At the HSE06 level, Hf1 O9 Sr3 Zr2 in #123 (lattice parameters set to Sr3HfTi2O9 values) shows a theoretical band gap of 5.14 eV.
At the PBEsol level, Ga1 Nb1 O4 in #12 (+1.5% isotropic strain within the (010) plane) shows an a of 12.72 Å, a b-axis lattice constant of 3.743 Å, a lattice parameter c of 6.712 Å, a mass per unit volume of 4.950 g/cc, a ⟨d_NN⟩ of 1.888 Å and a smallest first-neighbour distance of oxygen of 1.805 Å. Measurements on Ga1 Nb1 O4 (C2/m) find a = 12.66, b = 3.792, c = 6.615 Å (diffraction, on the paper's own axes).
According to PBE, Ag2 Pt1 in #139 has a bulk resistivity × MFP, basal plane of 7.929 10⁻¹⁶ Ω m² and a ρ_0λ along c of 13.37 10⁻¹⁶ Ω m².
At the MACE-MPA-0 (machine-learned potential) level, Al2 Lu1 O6 Sc1 in #225 shows an average volume per atom of 9.7 Å3/atom.
At the PET-OMAD-S (machine-learned potential) level, C3 Nb1 W2 in #71 shows a lowest ω_opt(Γ) (< 0 if imaginary) of 67.05 cm^-1.
According to LDA, Bi1 I1 Ti1 in #156 (under 1 GPa pressure) has an average volume per atom of 25.6 Å3/atom.
At the PBEsol level, C1 Co3 Li1 in #221 (ferromagnetic order) shows a magnetic moment of 0.39 μB/atom.
At the PBE+D3 level, O6 Si2 Sn1 in #21 (uniaxial [010] strain of +2.4%) shows a theoretical E_g^dir of 3.319 eV.
According to PBE, Cd3 S1 Se3 Zn1 in #160 has a Hill-averaged shear modulus G_H of 17.97 GPa, a modulus of elasticity (Hill average) of 48.11 GPa, an elastic stiffness coefficient c11 of 78.77 GPa, an elastic stiffness coefficient c12 of 38.13 GPa and an elastic stiffness coefficient c13 of 32.26 GPa.
According to PBE, Al1 Bi2 Fe1 O6 in #146 has an average volume per atom of 12.3 Å3/atom.
According to PBEsol, Cu1 In1 O8 W2 in #3 (lattice parameters set to CuGaW2O8 values) has a ⟨d_NN⟩ of 1.879 Å and a ⟨d⟩ from the In site to its 6 NNs of 2.089 Å.
At the PBE level, half-Heusler HfPtSn (lattice parameters set to TiPtSn values) shows a lowest ω_opt(Γ) (< 0 if imaginary) of 169.7 cm^-1, an average electronic part of the relative permittivity of 15.53, a zero-frequency electronic refractive index (directional average) of 3.941 and a linear birefringence (e-ray index minus o-ray index) of 0.000.
According to PBEsol, K4 Ni1 Pt1 in #166 (uniaxial [1-100] strain of +1%) has a strain energy E_s of 0.126 meV atom⁻¹ and a stress along the uniaxial loading direction (positive for tension) of 0.137 GPa.
At the PBE+D3(BJ) level, Ga4 Li4 S3 Se5 in #156 shows a DOS within ~0.4 eV of E_F of 0.321 states/eV per atom.
According to LDA, Ga2 Th1 in #191 (-0.75% isotropic strain within the (0001) plane) has a DOS within ~0.2 eV of E_F of 0.242 states/eV per atom, an average Fermi velocity of 4.894 10⁵ m/s, a strain energy E_s of 1.514 meV atom⁻¹ and an average in-plane stress (tensile positive) of -1.512 GPa.
According to PW91, a sheet of HfSeTe has an electron affinity χ of 5.17 eV.
At the vdW-DF level, Ag1 Pt1 Ta3 W3 in #47 shows a DOS within ~0.2 eV of E_F of 0.823 states/eV per atom.
According to GFN1-xTB (tight binding), Ag4 Cl3 F1 in #123 (-1% isotropic strain within the (110) plane) has a direction-averaged hole mass m_h (harmonic mean) of 1.108 m₀, a strain energy E_s of 1.490 meV atom⁻¹ and an average in-plane stress (tensile positive) of -1.223 GPa.
At the PBEsol level, C1 Ge2 Nb2 Sn1 in #119 (remark: doubtful: it relaxed to a cell whose proportions differ from the given one's by over 8%) shows a theoretical band gap of 0.00 eV.
According to r²SCAN, an atomically thin sheet of Mo2 S3 Te1 has an a of 3.274 Å, a b-axis lattice constant of 11.25 Å, a ⟨d_NN⟩ of 2.452 Å, an out-of-plane distance between the outermost atoms of 3.991 Å, a smallest first-neighbour distance of molybdenum of 2.394 Å and a longest Mo–neighbour distance in the first coordination sphere of 2.723 Å.
At the PBEsol level, Co1 Fe1 Ni2 in #25 (-3% isotropic strain within the (001) plane) shows a DOS within ~0.2 eV of E_F of 0.729 states/eV per atom, a near-E_F spin polarization of -55.99 %, a maximum local spin moment of 2.719 μB, a strain energy E_s of 21.01 meV atom⁻¹ and an average in-plane stress (tensile positive) of -10.62 GPa.
At the PBEsol level, K2PtC2 in P-3m1 (remark: doubtful) shows a direction-averaged hole mass m_h (harmonic mean) of 0.488 m₀.
According to LAK, Mn3 Mo3 Pt2 in #187 has a DOS within ~0.2 eV of E_F of 0.833 states/eV per atom.
At the PBEsol level, cubic SrSnO3 shows a mass per unit volume of 6.332 g/cc, a ⟨d_NN⟩ of 2.196 Å, an a of 4.055 Å and a ⟨d⟩ from the Sr site to its 12 NNs of 2.868 Å. In experiments on SrSnO3 (orthorhombic, Pnma), the density is 6.56 g/cm³ (powder, X-ray density).